compound & symmetry & case & functional & remark & result & observed \\
\hline
delafossite PdCoO$_{2}$ & - & - & r2SCAN+rVV10 & - & mean density of states in a window of roughly ±0.2 eV centred on E$_{F}$ 0.118 states/eV per atom & - \\
monoclinic CuRuNbMo & P2/m, monoclinic & on the lattice of TaNbRuCu & DFT-HSE06 & - & calculated electronic band gap 0.00 eV & - \\
tetragonal CuNi$_{2}$Hf & I$\bar{4}$m2, tetragonal & - & r2SCAN+rVV10 & - & volume per atom 12.9 Å^3/atom & - \\
gamma-Ni$_{2}$SiO$_{4}$ & - & -1.5% biaxial strain in the (111) plane & PET-OMat-S (machine-learned potential) & - & lowest zone-centre optic mode frequency (negative when imaginary) 157.0 1/cm & - \\
MgZn2Se3 & P63mc & - & DFT-r2SCAN & - & lowest zone-centre optic mode frequency (negative when imaginary) 27.52 1/cm; average lattice thermal conductivity at 300 K 12.08 W/mK; lattice thermal conductivity perpendicular to the c axis at 300 K 13.47 W/mK; mean κ$_{lat}$ of the monoisotopic crystal at T = 300 K 12.80 W/mK & MgZn2Se3 (alloy, P63mc): thermal conductivity 2.287 W/(m K) (295 K, photopyroelectric calorimetry) \\
chalcopyrite ZnSiN$_{2}$ & - & - & GLLB-SC & - & electron effective mass 0.33 m_0 & - \\
V₄CoTiHf₂Ge₄ & Amm2, no. 38 & at 15 GPa & SG4 & - & volume per atom 14.0 Å^3/atom & - \\
hexagonal NiMgP & P6$_{3}$/mmc, hexagonal & - & SevenNet-l3i5 (machine-learned potential) & - & formation enthalpy -0.58 eV per atom & - \\
rhombohedral ZrScN$_{2}$ & R$\bar{3}$m, rhombohedral & - & DFT-PBEsol & - & (ρλ)_avg over directions 10.25 10⁻¹⁶ Ω m²; resistivity–mean free path product in the basal plane 10.22 10⁻¹⁶ Ω m²; ρλ along the c-axis 10.30 10⁻¹⁶ Ω m²; Poisson's ratio (Voigt–Reuss–Hill average) 0.207; polycrystalline longitudinal sound velocity 8.912 km/s; aggregate shear-wave velocity V$_{S}$ 5.419 km/s & - \\
rhombohedral Bi$_{3}$SbSe$_{2}$Te$_{4}$ & R3m, rhombohedral & - & rVV10 & - & calculated electronic band gap 0.26 eV & - \\
HfSiO4 & F-43m & - & DFT-HSE06 & - & formation enthalpy -3.24 eV per atom & HfSiO4 (I41/amd): formation enthalpy -2050 kJ/mol (powder, 298 K, drop solution calorimetry) \\
hexagonal SrCa$_{2}$Cl$_{6}$ & P$\bar{6}$2m, hexagonal & - & DFT-r2SCAN & - & volume per atom 23.8 Å^3/atom & - \\
tetragonal Zn$_{4}$Cu$_{6}$VTa & I4/mmm, tetragonal & - & SCAN & doubtful: it includes the strain energy of another functional's geometry & formation enthalpy -0.04 eV per atom & - \\
cubic InAgLi$_{2}$ & F$\bar{4}$3m, cubic & - & DFT-PBEsol & - & resistivity ρ at 300 K 7.7 micro-ohm cm & - \\
Ba2SrO3 & Immm & - & DFT-PBEsol & - & Debye temperature Θ$_{D}$ from the average sound velocity 331.1 K & - \\
trigonal SnTiS$_{2}$Se$_{2}$ & P$\bar{3}$m1, trigonal & at 6 GPa & r2SCAN+D3(BJ) & - & volume per atom 20.0 Å^3/atom & - \\
orthorhombic VLiMgO$_{4}$ & Cmcm, orthorhombic & - & DFT-PBEsol & - & volume per atom 10.7 Å^3/atom & volume 10.80 Å³/atom (293 K, diffraction) \\
fergusonite LaNbO4 & C2/c & +1.6% uniaxial strain along [001] & SevenNet-0 (machine-learned potential) & doubtful & strain energy 0.685 meV/atom; tension-positive uniaxial stress 0.932 GPa & - \\
AlInGaAsP2 & C2221 & - & SOGGA & doubtful & static dielectric constant ε$_{0}$ 13.2 & - \\
orthorhombic ordered Hg$_{0.5}$Zn$_{0.5}$S & Pna2$_{1}$, orthorhombic & -1% biaxial strain in the (001) plane & Stillinger-Weber (force field) & - & strain energy 1.411 meV/atom; average of the two in-plane principal stresses (tension taken as positive) -1.048 GPa & - \\
Cd2Be2S3Se & Amm2 & - & DFT-r2SCAN & - & volume per atom 20.1 Å^3/atom & - \\
monoclinic ordered Ba$_{0.2}$Sr$_{0.6}$Ca$_{0.2}$Te & Cm, monoclinic & - & MACE-MPA-0 (machine-learned potential) & - & volume per atom 38.1 Å^3/atom & - \\
YZnAsO & P4/nmm & on the lattice of LaZnAsO & LAK & - & calculated minimum vertical band gap 1.662 eV & unstrained YZnAsO (P4/nmm): band gap 1.9 eV (optical) \\
cubic PtV$_{3}$N & Pm$\bar{3}$m, cubic & - & DFT-PBEsol & - & formation enthalpy -0.91 eV per atom & - \\